[PET-OMat-S (machine-learned potential)] BaZrF6 (space group Cmme), -1.5% biaxial strain in the (001) plane (remark: without LO-TO splitting): highest-frequency Γ mode without LO–TO splitting = 536 cm⁻¹
[PET-MAD-S 1.6 (machine-learned potential)] CaLiBN₂ (space group I4̄m2) (remark: without LO-TO splitting): highest-frequency Γ mode without LO–TO splitting = 1649 cm⁻¹
[r²SCAN] AuNb₃ (space group P4/mmm) (remark: without LO-TO splitting): highest-frequency Γ mode without LO–TO splitting = 240 cm⁻¹
[PET-MAD-S 1.6 (machine-learned potential)] AlScF₆ (space group Fm3̄m) (remark: without LO-TO splitting): highest-frequency Γ mode without LO–TO splitting = 680 cm⁻¹
[r²SCAN] AgAlS₂ (silver aluminum disulfide) (space group P6₃/mmc) (remark: without LO-TO splitting): highest-frequency Γ mode without LO–TO splitting = 494 cm⁻¹
[GGA-PBEsol] MgHgS₂ (space group P3m1) (remark: without LO-TO splitting): highest-frequency Γ mode without LO–TO splitting = 329 cm⁻¹
[r²SCAN] Al₂O₃ (aluminium oxide) (space group P6₃/mmc), at 8 GPa (remark: without LO-TO splitting): highest-frequency Γ mode without LO–TO splitting = 910 cm⁻¹ [experiment: Al2O3 (corundum, R-3c) at ambient pressure: highest zone-centre phonon = 751 cm⁻¹ (ceramic, Raman backscattering)]
[r²SCAN] CaNa₂GeCl₆ (space group R3), -2.25% biaxial strain in the (0001) plane, other dimensions held (remark: without LO-TO splitting): highest-frequency Γ mode without LO–TO splitting = 252 cm⁻¹
[GGA-PBEsol] Zn₄Au₄Y₂CaSr (space group C2/m), -1.2% biaxial strain in the (001) plane (remark: without LO-TO splitting): highest-frequency Γ mode without LO–TO splitting = 196 cm⁻¹
[r²SCAN] BeCdZnS3 (space group Cm) (remark: without LO-TO splitting): highest-frequency Γ mode without LO–TO splitting = 529 cm⁻¹
[rVV10] Sn₂STe₃ (space group P3̄m1), on the lattice of Mo2STe3 (remark: without LO-TO splitting): highest-frequency Γ mode without LO–TO splitting = 344 cm⁻¹
[r²SCAN] Hg2SeTe (space group I-42d) (remark: without LO-TO splitting): highest-frequency Γ mode without LO–TO splitting = 162 cm⁻¹